Formula, Space group, System, Method, Computed VBM–CBM gap [eV], lab value
MgZn3Te4, P-43m, -3% biaxial strain in the (110) plane, evGW0@r2SCAN, 2.59, "unstrained MgZn3Te4 (alloy, F-43m): band gap 2.4 eV (UV-vis-NIR transmittance)"